Compound, Space group, Case, Method, Remark, Calculated E_gap [eV], observed
NiAs-type MgTe, -, "+1.5% shear, axes [1-100] and [11-20]", r2SCAN, -, 1.41, unstrained MgTe (F-43m): band gap = 3.6 eV
rock salt NaBr, -, "uniaxial [110] strain of +2%, laterally clamped", PBEsol, -, 3.98, unstrained NaBr (Fm-3m): band gap = 7.1 eV
tetragonal TaRb2SCl5, I4mm, -, HSE06, -, 3.37, -
monoclinic TiIn2H6, C2/m, -, HSE06, -, 0.00, -
orthorhombic Al4CdSr, Cmmm, -, r2SCAN, -, 0.00, -
half-Heusler RhZrSb, -, "(110) biaxial strain, ε = +0.5%", GLLB-SC, -, 1.40, -
hexagonal GaZrSi, P-6m2, -, HISS, -, 0.00, -
trigonal Al6P5Sb, P3m1, -, PBEsol, doubtful: the gap is so narrow that the bands may be crossed or inverted, 0.09, -
monoclinic In4B2N4AsP, Cm, -, HSE06, -, 0.43, -
hexagonal Cu2ScMg, P6_3/mmc, -, HISS, -, 0.00, -
CuAlS2, P63/mmc, "+2.4% uniaxial strain along [11-20], other dimensions held", HSE06, -, 2.45, unstrained CuAlS2 (I-42d): band gap = 3.5 eV (optical absorption and thermoreflectance)
tetragonal AlGa2Ti, I-4m2, same cell size and shape as ZrGa2Al, r2SCAN, -, 0.00, -
trigonal VZrCSi, P-3m1, same cell size and shape as TiVCSi, PBEsol, -, 0.00, -
orthorhombic Au3AgSr4P2Sb2, Imm2, -, HSE06, -, 0.00, -
Sc4BiSb3Te4, I4mm, -, HISS, -, 0.00, -
rhombohedral Ni3C, R-3c, "(10-10) biaxial strain, ε = +2%", HSE06, -, 0.00, -
trigonal Al2NP, P3m1, -, mBEEF, doubtful: the gap is so narrow that the bands may be crossed or inverted, 0.11, -
Sn2Ge5C, Cmm2, -, HSE06, -, 0.00, -
monoclinic AuK4ICl2, P2/m, -, r²SCAN+SOC, -, 3.34, -
tetragonal ZnTi2Hf, P4/mmm, -, AM05, -, 0.00, -
YScO3, R3c, -, PBEsol, -, 4.55, "YScO3 (phase not stated): band gap = 5.8 eV (film, co-sputtered on Ge)"
orthorhombic Co2NbTa3, Fmm2, -, MS0, -, 0.00, -
cubic InPdRuLi, F-43m, -, r2SCAN, -, 0.00, -
hexagonal PtBaSb, P-6m2, -, r2SCAN, -, 0.00, "band gap = 0 eV (a metal, no gap)"
rhombohedral In5N3As2, R-3m, -, HISS, -, 0.00, -
trigonal TiLiNaF6, P312, -, evGW@r²SCAN, -, 11.68, -
cubic Rh3Pt, Pm-3m, -, HSE06, -, 0.00, -
trigonal ScIn5N6, P31m, -, HSE12+SOC, -, 2.00, -
IrWO4, I41md, -, PBEsol+SOC, -, 0.00, -
NaYSeTe, I212121, "+1.6% biaxial strain in the (001) plane, other dimensions held", HSEsol, -, 2.94, -
monoclinic CdAg2GeSe2Te2, C2, "uniaxial [010] strain of +1%, laterally clamped", BLYP, -, 0.00, -
rhombohedral Ga2S3, R-3c, -, CAM-B3LYP, -, 3.94, Ga2S3 (Cc): band gap = 2.8 eV